Computed values

Task: estimate the HSE06@PBE result for monoclinic Ga2O3.
Answer: calculated Eg 3.99 eV
When it is measured, the band gap is 4.8 eV (approximate).

Task: estimate the DFT-PBEsol result for NbZrTi2N4 in P4/mmm.
Answer: calculated Eg 0.00 eV

Q: What does PBE+D3(BJ) give for ordered In0.5Al0.5P0.5As0.5 in P3m1 (+1.5% biaxial strain parallel to (0001), zero out-of-plane strain)?
A: The calculated Eg is 1.04 eV.

Q: What does HSE06@PBE give for zinc blende BeSe (under biaxial strain of -1.5% in the (001) plane)?
A: The calculated Eg is 3.28 eV.
When unstrained BeSe (F-43m) is measured, the band gap is 4.0 eV.

Q: What does DFT-PBE give for ScInGaN3 in P3m1?
A: The calculated Eg is 1.63 eV.

Task: estimate the HSE06@PBE result for otavite (CdCO3) in R-3c.
Answer: calculated Eg 4.66 eV

Task: estimate the DFT-PBEsol result for ordered Cs0.25K0.75H in Pm-3m.
Answer: calculated Eg 2.35 eV

Q: What does optB88-vdW give for PdGa in P213?
A: The calculated Eg is 0.00 eV.

Task: estimate the GW (G₀W₀@PBE) result for Cd2HgS3 in P3m1.
Answer: calculated Eg 0.97 eV

Task: estimate the GW (G₀W₀@PBEsol) result for zinc blende BeTe.
Answer: calculated Eg 2.74 eV
In the lab, it shows a band gap of 2.7 eV (zincblende).

Q: What does DFT (LDA) give for IrCuAl in F-43m?
A: The calculated Eg is 0.00 eV.

Q: What does PBE0@PBE give for CuAu-ordered GaP0.5As0.5 (under biaxial strain of +0.75% in the (001) plane)?
A: The calculated Eg is 2.47 eV.
Experimentally, unstrained GaP0.5As0.5 (alloy, F-43m) has a band gap of 2.0 eV (300 K).

Task: estimate the GW (G₀W₀@PBE) result for 3C-GaP.
Answer: calculated Eg 2.11 eV
Measurements on it find a band gap of 2.26 eV (approximate).

Task: estimate the DFT-PBE result for zinc blende ZnS (under biaxial strain of -2% in the (001) plane).
Answer: calculated Eg 2.03 eV
Experiment gives unstrained ZnS (zincblende, F-43m) a band gap of 3.68 eV (300 K).

Q: What does DFT-r2SCAN give for ReC2 in P6_3/mmc?
A: The calculated Eg is 0.00 eV.

Task: estimate the DFT-PBE result for rock salt LiCl in Fm-3m.
Answer: calculated Eg 6.26 eV
Experimentally, LiCl (Fm-3m) has a band gap of 9.4 eV (NaCl structure).

Q: What does DFT (LDA) give for YAlN2 in P3m1 (+1% biaxial strain in the (0001) plane)?
A: The calculated Eg is 1.91 eV.

Task: estimate the DFT-PBE result for wurtzite BN (P = 5 GPa).
Answer: calculated Eg 5.16 eV
When BN (phase not stated) at ambient pressure is measured, the band gap is 5.9 eV (298 K).

Task: estimate the GW (G₀W₀@PBEsol) result for zinc blende CdSe (P = 4.5 GPa).
Answer: calculated Eg 1.40 eV
In the lab, CdSe (zincblende, F-43m) at ambient pressure shows a band gap of 1.7 eV (300 K).

Q: What does GW (G₀W₀@PBE) give for brucite-type H2CdO2?
A: The calculated Eg is 3.34 eV.
In experiments on H2CdO2 (P-3m1), the band gap is 4.45 eV (nanostructure, 40 nm, optical absorption).

Q: What does DFT (LDA) give for wurtzite GaN in P63mc (-1% uniaxial strain along [0001])?
A: The calculated Eg is 2.00 eV.
Experiment gives unstrained GaN (wurtzite, P63mc) a band gap of 3.5 eV (300 K).

Task: estimate the AM05 result for B2 ScAl in Pm-3m.
Answer: calculated Eg 0.00 eV

Q: What does DFT-r2SCAN give for zinc blende AlAs (uniaxially strained by +1% along [001])?
A: The calculated Eg is 1.77 eV.
In the lab, unstrained AlAs (F-43m) shows a band gap of 2.16 eV (298 K).

Q: What does HSE06@PBE give for Al3P2As in Imm2?
A: The calculated Eg is 2.16 eV.